Q: What does GGA-PBEsol give for Pt₂GaSb [Pmn2₁]?
A: The lattice constant a is 3.824 Å, the lattice constant b is 6.006 Å, the lattice constant c is 6.158 Å, the density is 13.66 g/cm³ and the mean distance to the nearest neighbour is 2.583 Å.

Q: What does LDA give for MgZnO₂ [P-3m1] (+2.4% uniaxial deformation along [11-20], cell otherwise fixed)?
A: The mean electron mass is 0.28 electron masses.

Q: What does GGA-PBEsol give for Mg₂ZnO₃ [P-3m1] (under uniaxial strain of -1% in the [0001] direction) (remark: without LO-TO splitting)?
A: The top optical phonon is 618 cm⁻¹.

Task: estimate the GGA-PBEsol result for double perovskite Sr₂CuTeO₆.
Answer: largest spin moment on one atom 0.590 μB
As measured, it has an ordered moment of 0.69 μB (for Cu, at 1.5 K, by neutron diffraction).

Task: estimate the MACE-MPA-0+D3(BJ) (machine-learned potential) result for In2GaAlO6 [Cm] (-1% uniaxial strain along [010]).
Answer: energy relative to the unstrained cell 0.763 meV/atom and uniaxial stress, positive in tension -2.149 GPa

Q: What does WC give for L12-ordered Au₃Ag?
A: The volume is 17 Å³ per atom.

Task: estimate the MACE-MPA-0 (machine-learned potential) result for Zr₃Ti₂N₅ [C2/m].
Answer: volume 11 Å³ per atom

Q: What does r²SCAN give for SnSi₃C₂Ge₂ [Amm2]?
A: The computed band gap is 0.0 eV.

Q: What does GGA-PBEsol give for InGaO₃ [Cm] (under uniaxial strain of -0.8% in the [001] direction)?
A: The hole mass (harmonic mean over directions) is 1.866 m_e, the energy relative to the unstrained cell is 0.323 meV/atom and the uniaxial stress, positive in tension is -1.080 GPa.

Task: estimate the GW (G0W0@PBE) result for wurtzite AlAs [P63mc] (+3% biaxial strain in the (0001) plane, other dimensions held).
Answer: computed band gap 1.9 eV
In experiments on unstrained AlAs (F-43m), the band gap is 2.16 eV (298 K).

Task: estimate the TPSS result for InAg₃O₂ [Pmma].
Answer: density of states within about 0.4 eV of the Fermi level 0.177 states/eV per atom

Q: What does PET-OMat-S (machine-learned potential) give for zinc blende TiC?
A: The volume is 13 Å³ per atom.
As measured, TiC (Fm-3m) has a volume of 10.13 Å³/atom (diffraction).